Ga4P2AsSb (R3m), (11-20) surface, 4.1 Å film by r²SCAN -> conduction band minimum below the vacuum level 3.61 eV
InBiSb₂Te₆ (Cm), 2D sheet, 1 layer by LDA (remark: doubtful) -> conduction band minimum below the vacuum level 4.91 eV
Hf₂SnS₆ (hafnium tin sulfide) (C2/m), 2D sheet, 2 layers by PW91 -> conduction band minimum below the vacuum level 5.66 eV
1T-SnSe2 (P-3m1), sheet, 2 layers by r2SCAN+rVV10 -> conduction band minimum below the vacuum level 5.35 eV [measured: SnSe2 (P-3m1): electron affinity = 5.18 eV (n-type)]
cubic GaP, (110) face, 9.6 Å film by MS2 -> conduction band minimum below the vacuum level 4.43 eV [measured: electron affinity = 3.74 eV ((110) face, photoemission ionisation energy less the band gap)]
Bi₂Sb₄Se₃Te₆ (C2/m), 2D sheet, 1 layer by HSE06@PBE -> conduction band minimum below the vacuum level 4.07 eV
SnSeS (Imma), (110) face, 5.4 Å film by r²SCAN -> conduction band minimum below the vacuum level 4.67 eV
Li₃Sb (lithium antimonide) (P6₃/mmc), (112̄0) face, 11.4 Å film by PBE -> conduction band minimum below the vacuum level 3.32 eV [measured: Li3Sb (hexagonal, P63/mmc): electron affinity = 2.9 eV (n-type)]
InAl₂Sb₃ (indium aluminum antimonide) (P3m1), (112̄0) face, 9.0 Å film by AM05 -> conduction band minimum below the vacuum level 3.73 eV
ordered Sn₀.₅Ge₀.₅O₂ (P4̄2₁m), (100) face, 4.6 Å film by PBE -> conduction band minimum below the vacuum level 5.82 eV
ε-MoO₃, 2D sheet, 1 layer by LDA -> conduction band minimum below the vacuum level 7.12 eV [measured: MoO3 (Pnma): electron affinity = 6.4 eV]
α-Li₂O, (111) face, 10.6 Å film by r²SCAN -> conduction band minimum below the vacuum level 0.71 eV